Computed values

Formula, Symmetry, System, Functional, Remark, Result, measured
Ba2HFBr2, P-4m2, -, HSE06, -, computed direct band gap 4.900 eV; hole conductivity effective mass (directional harmonic mean) 1.628 m_e, -
Fe2ZnSi, P4/mmm, -, WC, -, computed band gap 0.0 eV, -
orthorhombic BaSi2, Pnma, -, r2SCAN, -, volume per atom 29 A^3/atom, volume 29.03 Å³/atom (diffraction)
Nb2CrFe3, P63/mmc, +2.4% uniaxial strain along [0001], LDA, -, net magnetization 0.2 μB/atom, -
FeCo2Ni9, P4/mmm, -, r2SCAN, -, net magnetization 1.1 μB/atom, -
InCl3, -, 2D slab, r2SCAN, -, average electron effective mass 0.84 m_e, -
V2Fe3Ni4, C2/m, -, mBEEF, doubtful, average DOS within approximately ±0.2 eV of the Fermi level 0.694 states/eV per atom; spin polarisation in the vicinity of the Fermi level -25.42 %; maximum local spin moment 2.638 Bohr magnetons, -
Nb3B4, Immm, ε_biax = +2.4% in the (010) plane, MS2, -, average DOS within approximately ±0.2 eV of the Fermi level 0.294 states/eV per atom, -
Nb2MoCu, P4/mmm, -, RPA@r2SCAN, -, E_form 0.0 eV/atom, -
La2Pd2AlInGa4, Pmm2, -, MACE-MPA-0 (machine-learned potential), -, lowest optical phonon frequency at Γ (imaginary shown as negative) 48.90 1/cm, -
ScCu2Zn, Fm-3m, -, OFR2, -, average DOS within approximately ±0.4 eV of the Fermi level 0.539 states/eV per atom, -
MoCo3Si4, R3, -1% biaxial strain in the (0001) plane, PBEsol, -, volume per atom 12 A^3/atom, -
CaMgTi4O10, Amm2, "uniaxial [001] strain of +1%, laterally clamped", r2SCAN+D3(BJ), -, hole conductivity effective mass (directional harmonic mean) 2.364 m_e; strain-induced change in total energy 0.542 meV atom⁻¹; uniaxial tensile stress (negative in compression) 1.252 GPa, -
rock-salt YSe, Fm-3m, +0.8% uniaxial strain parallel to [001], LAK, -, computed band gap 0.0 eV, "unstrained YSe (Fm-3m): band gap 0 eV (a metal, no gap)"
GeTa2Se4, C2/m, -, PET-OMat-S (machine-learned potential), -, bulk modulus 66 GPa, -
Co3Sb, Pm-3m, -, PET-OMat-S (machine-learned potential), -, E_form 0.1 eV/atom, -
Zn3STe2, P3m1, +0.5% uniaxial strain along [1-100], HSE06, -, average electron effective mass 0.18 m_e, -
TiTe2, P63mc, -, mBEEF, -, average DOS within approximately ±0.2 eV of the Fermi level 0.424 states/eV per atom, -
InGa3Al4N8, P3m1, under 6 GPa, r2SCAN, -, average electron effective mass 0.37 m_e, -
Pt5Ga3, Pbam, -, optB88-vdW, -, average DOS within approximately ±0.4 eV of the Fermi level 0.300 states/eV per atom, -
Sr2CaGa2P4, P1, +0.5% uniaxial strain parallel to [100], HSE06, -, computed direct band gap 1.882 eV, -
ScSeF, C2/m, constrained to the InSeF lattice, SCAN+rVV10, -, computed band gap 2.2 eV, -
CSe2, Pa-3, -, r2SCAN+rVV10, -, density ρ 3.205 g/cm³; mean nearest-neighbour distance 1.692 Å; length of lattice vector a 7.062 Å; minimum C–neighbor distance d_min 1.692 Å, -
C4H5AsO4S, P-1, -, r2SCAN+rVV10, -, computed band gap 3.0 eV, -
ScGaAl2O6, P-3m1, +1.5% uniaxial strain parallel to [0001], PET-OMat-S (machine-learned potential), -, volume per atom 10 A^3/atom, -
Sb4TeSe3Br4, P3m1, -, r2SCAN+D3(BJ), -, hole conductivity effective mass (directional harmonic mean) 0.857 m_e, -
Rb2GeH5F, I4mm, -, DD-r2SCANH, -, computed direct band gap 4.625 eV, -
Sr2FeAsO6, I4/m, ferromagnetic (110) planes stacked antiferromagnetically, HSE06, -, net magnetization 0.0 μB/atom, -
C18H12Br4, P-1, ε_biax = -1.2% in the (001) plane, PET-OMAD-S+D3(BJ) (machine-learned potential), -, volume per atom 12 A^3/atom, -
Sr3MoO6, P21/c, -2% biaxial strain in the (100) plane, CHGNet 0.3.0 (machine-learned potential), -, volume per atom 15 A^3/atom, -
ZnCu2SiTe3S, Pc, -, PBEsol+D3(BJ), -, E_form -0.2 eV/atom, -
HfV2N, P4/nmm, -, PBEsol+DMFT, -, largest long-lived d-shell local moment in the paramagnetic state 0.448 Bohr magnetons; largest unscreened (instantaneous) d-shell local moment 1.934 Bohr magnetons; quasi-particle mass in units of the bare band mass 1.356, -